Task: estimate the SevenNet-l3i5 (machine-learned potential) result for scandium aluminate [C2/m, monoclinic].
Answer: bulk modulus B0 154 GPa
In experiments on ScAlO3 (orthorhombic perovskite, Pnma), the bulk modulus is 232 GPa (298 K).

Q: What does PBE+D3(BJ) give for a nanosheet of beta-indium monoselenide (number of layers: 2)?
A: The calculated Eg is 1.1 eV.
Measurements on bulk InSe (P63/mmc) find a band gap of 1.28 eV.

Q: What does PBE+D3(BJ) give for a sheet of GeCr2SiTe6 [R3] (3 layers)?
A: The maximum spin magnetic moment on a single atom is 2.974 Bohr magnetons.

Task: estimate the GGA-PBE result for NaLiCO3 [C2/m].
Answer: average electron effective mass 0.71 m₀

Task: estimate the GGA-PBE result for the (11-20) face of europium digermanide [P6/mmm, hexagonal] (d_slab = 11.0 Å).
Answer: nearest-neighbor distance averaged over all atoms 2.750 Å, z_max − z_min of the slab's atomic positions 8.737 Å and shortest interatomic distance 2.497 Å

Q: What does GGA-PBEsol give for AlBPN [Pmc2_1, orthorhombic]?
A: The avg. distance from P to its 2 NNs is 2.027 Å.

Q: What does GGA-PBEsol give for a neutral Nb-site vacancy (V_{Nb}) in sulvanite copper niobium sulfide [P-43m, cubic] (32-atom cell, chemical potentials of the pure elements)?
A: The energy of formation is 5.8 eV.

Q: What does PBE+D3(BJ) give for a neutral Se-site vacancy (V_{Se}) in 2H-tungsten diselenide (W-rich limit, 24-atom supercell)?
A: The energy of formation is 2.4 eV.

Q: What does PBE+D3(BJ) give for BiSbSTe2 [R3m, rhombohedral]?
A: The C13 is 27.35 GPa, the C33 is 48.98 GPa, the C44 is 34.38 GPa and the Hill-averaged Poisson ratio is 0.251.

Q: What does GGA-PBE give for a neutral Sb-site vacancy (V_{Sb}) in Pt6InSb [P4/mmm, tetragonal] (simulation box of 32 atoms)?
A: The D(E) averaged from about 0.4 eV below to about 0.4 eV above EF is 0.600 states/eV per atom.

Task: estimate the PET-OMat-S (machine-learned potential) result for Li4SiCPN3 [Amm2].
Answer: mean atomic volume 17 A^3/atom

Q: What does GGA-PBE give for hexagonal cadmium telluride?
A: The cell length a is 4.675 Å and the cell parameter along the c axis is 7.666 Å.
Experimentally, it has a = 4.57, c = 7.47 Å.